Compound, Symmetry, Case, observed, Theory, Remark, Result
tetragonal ZrOTe, P4/nmm, (001)-oriented surface, -, r²SCAN+rVV10, -, specific surface energy 0.19 J/m²
Ag2Al2Te3Se, C2, -, -, HSE06, -, hole Fermi surface complexity factor (HSE06) 0.9; smallest eigenvalue of the HSE06 hole effective mass tensor 0.32 m0; HSE06 hole effective mass along the heaviest direction 0.89 m0; minimum vertical separation between the two highest valence bands near the VBM (HSE06) 0.11 eV; assured hole Fermi surface complexity factor (HSE06) 0.9; assured HSE06 hole DOS effective mass 0.50 m0
rhombohedral Fe7Ga6, R-3m, -, -, r²SCAN, -, site magnetic moment (max.) 3.02 μB; magnetic polarization J 1.17 T; modulus of the electron spin polarization P(E_F) 57 %; energetic preference for ferromagnetism over the lowest-lying alternative ordering 8 meV per magnetic atom
rhombohedral ScInO3, R3c, -, -, HSE06, -, "n-type Fermi surface complexity factor N_v*K* from HSE06 1; m_e* (HSE06, lightest direction) 0.40 m0; HSE06 electron effective mass along the heaviest direction 0.40 m0; smallest HSE06 direct gap between the first and second conduction bands near the band edge 2.47 eV; assured n-type complexity factor calculated with the HSE06 hybrid functional 1; assured electron density-of-states effective mass (HSE06) 0.40 m0"
orthorhombic BaV3O6, Immm, -, -, r²SCAN, -, mass density 5.42 g/cm³; E_compound − E_competing phases 256 meV/atom; cohesive energy E_c 5.91 eV per atom
monoclinic Hg3SeS2, C2, -, -, r²SCAN+rVV10, -, theoretical band gap 1.32 eV
Li2Sr2HfSe5, C2/m, interstitial H, -, "r²SCAN, against HSE06's band edges", -, "donor ionization energy 0.28 eV; depth of the deepest CTL from the closest band edge 0.28 eV; acceptor CTL w.r.t. VBM 1.21 eV; E_f(H_i⁺, E_F = E_VBM) 0.31 eV"
tetragonal MgCdZn2Te4, I-4, -, -, r²SCAN+rVV10, -, volume per atom 31.1 Å3/atom
tetragonal diiron boride, -, (101)-oriented surface, -, r²SCAN, -, DFT-r2SCAN adsorption energy of atomic fluorine -0.865 eV
orthorhombic Nb5Ga13, Cmmm, -, volume = 15.99 Å³/atom (diffraction), r²SCAN, -, volume per atom 15.9 Å3/atom
rhombohedral ZnAlAsSe, R3m, (11-20)-oriented surface, -, "HSE06, as a correction to r²SCAN+rVV10", -, HSE06-calculated ionization energy (IE) 5.94 eV; electron affinity χ of the lowest-energy surface calculated with HSE06 3.38 eV
monoclinic Zr6C5, C2/m, (021)-oriented surface, -, "learned potential, on a structure that it relaxed and DFT didn't", -, "adsorption energy of CO predicted by a machine-learned interatomic potential on its own optimized structure, with no DFT optimization -2.10 eV"
orthorhombic LaZn3Ge, Cmcm, -, -, r²SCAN+rVV10, -, elongation of the equilibrium crystal habit 1.01; ECS flatness 1.08; surface area fraction of the dominant form on the equilibrium crystal shape 33 %; mean surface energy of the equilibrium morphology 1.295 J/m²; formation energy of a 5 nm nanoparticle -0.346 eV per atom; particle sphericity from the Wulff construction 0.95
monoclinic Zr5N2, C2/c, (331)-oriented surface, -, r²SCAN, -, work function 3.10 eV
Ni2Ga3, P-3m1, -, -, r²SCAN, -, lowest antisite pair formation energy 1.87 eV
hexagonal Lu3Ni8Al, P6_3/mmc, -, -, r²SCAN, -, compression modulus 151 GPa
hexagonal Hf4SnC3, P6_3/mmc, (10-11)-oriented surface, -, r²SCAN+rVV10, -, specific surface energy 2.45 J/m²
monoclinic Cs2PbBi2, C2/m, (112)-oriented surface, -, r²SCAN+rVV10, perhaps lowered by a distortion, specific surface energy 0.32 J/m²
monoclinic Cu2HgGeTe3S, Cm, -, -, r²SCAN+rVV10, -, mass density 6.54 g/cm³; E_compound − E_competing phases 36 meV/atom; cohesive energy E_c 3.12 eV per atom; D(E_F) 0.02 per eV per atom
CaMnGe2O6, C2/c, -, -, r²SCAN+U, -, modulus of rigidity 47 GPa; elastic modulus (E) 123 GPa
monoclinic RbKZnI4, P2_1/m, -, -, HSE06, -, theoretical band gap 4.20 eV
monoclinic VP2O7, C2/c, -, volume = 12.21 Å³/atom (diffraction), r²SCAN+U, -, volume per atom 12.1 Å3/atom
chalcopyrite-ordered Ga2SbAs, -, -, "GaAs0.5Sb0.5 (alloy, F-43m): band gap = 0.81 eV", HSE06, -, theoretical minimum direct band gap 1.07 eV
Cs2NaMoCl6 double perovskite, -, (111)-oriented surface, -, the study of adsorption in HSE06+D4 (starting from r²SCAN's structures), -, energy of adsorption of CO from the D4-corrected HSE06 hybrid functional -0.24 eV
tetragonal Ca2OTe, P4/nmm, -, -, r²SCAN+rVV10, -, net magnetic moment μ 0.00 μ_B/atom
orthorhombic BaTe2O6, Cmcm, -, -, a search for surface states (r²SCAN), -, theoretical intrusion of empty surface bands into the bulk gap 0.00 eV; theoretical extent of occupied surface states into the band gap 0.00 eV; theoretical total extent of surface states into the band gap 0.00 eV
tetragonal AgCd2AlSe4, I-42m, (110)-oriented surface, -, r²SCAN+rVV10, -, specific surface energy 0.52 J/m²
trigonal Ra5Nb4O15, P-3m1, -, -, r²SCAN+rVV10, -, modulus of rigidity 61 GPa; elastic modulus (E) 158 GPa
Zr5Ge3, P63/mcm, (0001) surface, -, the study of adsorption in HSE06+D4 (starting from r²SCAN's structures), -, HSE06+D4 adsorption energy of oxygen -3.57 eV
tetragonal LiNi4Al3, P4/mmm, -, -, r²SCAN, -, modulus of rigidity 69 GPa; elastic modulus (E) 176 GPa
monoclinic CdGa4Sb4S, Cm, -, -, r²SCAN, -, net magnetic moment μ 0.00 μ_B/atom
orthorhombic Y2GaP, Cmcm, -, -, r²SCAN, -, modulus of rigidity 51 GPa; elastic modulus (E) 125 GPa